When V₂Cu₃O₈ (space group P1̄) is calculated with DFT-r2SCAN, the largest atomic spin magnetic moment is 0.610 Bohr magnetons.

We ran RPBE on BiFeCaPbO₆ (space group F4̄3m) and found that its largest atomic spin magnetic moment is 2.615 Bohr magnetons.

We ran DFT-r2SCAN on MnCr₂Cu₃O₆ (space group C2/m) and found that its largest atomic spin magnetic moment is 3.890 Bohr magnetons.

We ran LAK on TiScLa₂O₆ (space group P4/mmm) (at a pressure of 8 GPa) (remark: doubtful) and found that its largest atomic spin magnetic moment is 0.399 Bohr magnetons.

We ran DFT-r2SCAN on CoBe₃NaF₉ (space group Cc) and found that its largest atomic spin magnetic moment is 2.790 Bohr magnetons.

We ran DFT-PBEsol on VTiHf₂O₈ (space group P4̄2m) and found that its largest atomic spin magnetic moment is 0.748 Bohr magnetons.

We ran DFT-PBE on In₄Ni₄Y₃ (space group Immm) and found that its largest atomic spin magnetic moment is 0.000 Bohr magnetons.

We ran r2SCAN+rVV10 on a nanosheet of VSeTe (uniaxial ε = +2% along the shortest lattice translation) and found that its largest atomic spin magnetic moment is 1.255 Bohr magnetons, its strain energy per atom is 2.824 meV per atom and its 2D uniaxial stress σ (positive in tension) is 1.284 N/m.

We ran RPBE on a sheet of NdLaBr4 (+6% biaxial strain in its plane) and found that its largest atomic spin magnetic moment is 4.105 Bohr magnetons.

We ran DFT-r2SCAN on Fe₃SeO₆ (space group R3) (constrained to the Fe₃SO₆ lattice) and found that its largest atomic spin magnetic moment is 3.898 Bohr magnetons.

When Sn₂FeNaO₆ (space group C2/c) (under biaxial strain of -0.8% in the (001) plane) is calculated with LAK (remark: not the ground state), the largest atomic spin magnetic moment is 4.158 Bohr magnetons.

When hcp Tm (space group P6₃/mmc) (under biaxial strain of +3% in the (0001) plane) is calculated with DFT-PBE, the largest atomic spin magnetic moment is 1.209 Bohr magnetons. In the lab, unstrained Tm (hexagonal, P63/mmc) shows an ordered moment of 7 μB (for Tm, neutron diffraction).

When ZnCoO₂ (space group R3̄m) (starting from the C2/m structure) is calculated with PBE+U, the largest atomic spin magnetic moment is 2.643 Bohr magnetons.

When CrScB₄ (space group Pbam) is calculated with DFT-PBE, the largest atomic spin magnetic moment is 0.880 Bohr magnetons.

When PbNdZnTaO6 (space group F-43m) is calculated with B3LYP, the largest atomic spin magnetic moment is 2.930 Bohr magnetons.

When Ga₂Mn₂Lu₂O₉ (space group Pbam) is calculated with PBE+U, the largest atomic spin magnetic moment is 3.830 Bohr magnetons.

We ran vdW-DF-C09 on Ti₂NiMgO₆ (space group R3) (at a pressure of 7.5 GPa) and found that its largest atomic spin magnetic moment is 1.482 Bohr magnetons.

We ran DFT-r2SCAN on NiFeSi₂O₆ (space group C2/c) and found that its largest atomic spin magnetic moment is 3.640 Bohr magnetons.

When MnBaSb₂ (space group I4/mmm) (+0.75% uniaxial strain parallel to [110]) is calculated with DFT-PBE, the largest atomic spin magnetic moment is 3.776 Bohr magnetons, the strain energy per atom is 0.402 meV per atom and the σ (uniaxial, tension positive) is 0.518 GPa. Experimentally, MnBaSb2 (I4/mmm) has an ordered moment of 3.95 μB (for Mn, at 4 K, by neutron diffraction, on a single crystal).

We ran PBE+U on SnFe₃K₂F₁₂ (space group C2/m) and found that its largest atomic spin magnetic moment is 3.780 Bohr magnetons.

When Mn₂Mo₂KO₁₀ (space group C2/m) is calculated with DFT-r2SCAN, the largest atomic spin magnetic moment is 3.610 Bohr magnetons.

We ran DFT-r2SCAN on MnB₂O₄F (space group P3₂) and found that its largest atomic spin magnetic moment is 3.790 Bohr magnetons.

We ran DFT-PBEsol on Ga₂MnSe₄ (space group I4̄2m) (remark: not the ground state) and found that its largest atomic spin magnetic moment is 4.144 Bohr magnetons. In the lab, Ga2MnSe4 (I-4) shows an ordered moment of 4.8 μB (for Mn, neutron powder diffraction at 4.2 and 3 K).

We ran DFT-PBE on PtCrAs (space group P6̄2m) and found that its largest atomic spin magnetic moment is 3.111 Bohr magnetons.